First-principles data

Calculations on ZnSiO3 in Ibam (Ibam starting geometry) with HSE06+D4 yield a computed minimum direct band gap of 5.421 eV. Calculations on Ca2ZrSnO6 in P4/mmm with vdW-DF-cx yield a computed minimum direct band gap of 3.607 eV. Calculations on ordered MoS1.25Se0.75 in Pm (Pm ordering, 35% unlike pairs) with HSE06 hybrid DFT yield a computed minimum direct band gap of 1.611 eV. With DFT (PBE), we obtain for KInClBr in P4mm (ε_biax = -1% in the (100) plane) a computed minimum direct band gap of 2.871 eV. Calculations on InAlSeTe in P3m1 (+1.6% equibiaxial strain in (0001), other strain components zero) with HSE06@PBE yield a computed minimum direct band gap of 0.903 eV. With GW (G0W0 from PBE), we obtain for MoSSe in P63mc (remark: doubtful) a computed minimum direct band gap of 2.095 eV. With HSE06 hybrid DFT, we obtain for YScInN3 in I4mm (ε_biax = -3% in the (100) plane) a computed minimum direct band gap of 1.576 eV. With r2SCAN meta-GGA, we obtain for BeZn2S2Se in P3m1 a computed minimum direct band gap of 2.577 eV. With B3LYP, we obtain for Cs3PBr6 in Fm-3m a computed minimum direct band gap of 3.767 eV. Calculations on CaZnO2 in R-3m with HSE06@PBE yield a computed minimum direct band gap of 4.785 eV. With HSE06 hybrid DFT, we obtain for SnPbSeTe in R3m a computed minimum direct band gap of 0.503 eV. Calculations on ScAlN2 in R-3m with rev-vdW-DF2 yield a computed minimum direct band gap of 2.568 eV. With r2SCAN+rVV10, we obtain for alpha-GeSe in Pnma a computed minimum direct band gap of 1.108 eV. When it is measured, the smallest direct gap is 1.15 eV (single crystal, room-temperature absorption). With HSE06@PBE, we obtain for ordered Ge0.5Si0.5O2 in Imm2 (under 2.5 GPa pressure) a computed minimum direct band gap of 6.276 eV. With PBE0@PBE, we obtain for CsRbSnF6 in P3m1 (+2% equibiaxial strain in (10-10), other strain components zero) a computed minimum direct band gap of 8.548 eV. With HSE06@PBE, we obtain for Zr2SnSiO8 in I-4m2 (+2% biaxial strain in the (001) plane, other dimensions held) a computed minimum direct band gap of 4.960 eV. Calculations on a sheet of ScTeCl (+1% uniaxial strain along a shortest lattice vector) with HSEsol yield a computed minimum direct band gap of 2.998 eV. Calculations on alpha-cristobalite SiO2 in P43212 with PBE0@PBE yield a computed minimum direct band gap of 8.173 eV. Experimentally, SiO2 (P42/mnm) has an optical gap of 8.75 eV (single crystal, 290 K, optical absorption threshold). Calculations on Ga6Al2TeSe7 in P3m1 (+1% equibiaxial strain in (10-10), other strain components zero) with HSE06@PBE yield a computed minimum direct band gap of 1.241 eV. Calculations on Sc2AlN3 in P-3m1 (ε_[0001] = +1.2%, uniaxial) with DFT (PBE) yield a computed minimum direct band gap of 1.825 eV. With PBE0, we obtain for Sn3Si in P-4m2 (-4.5% biaxial strain in the (100) plane, other dimensions held) a computed minimum direct band gap of 0.465 eV. Calculations on KBa2PCl2 in P-6m2 with PBE0 yield a computed minimum direct band gap of 2.720 eV. With DFT (PBE), we obtain for GeSi2O6 in C2 a computed minimum direct band gap of 4.748 eV. With PBE+D3(BJ), we obtain for K2CaH2I2 in P4/mmm a computed minimum direct band gap of 3.536 eV.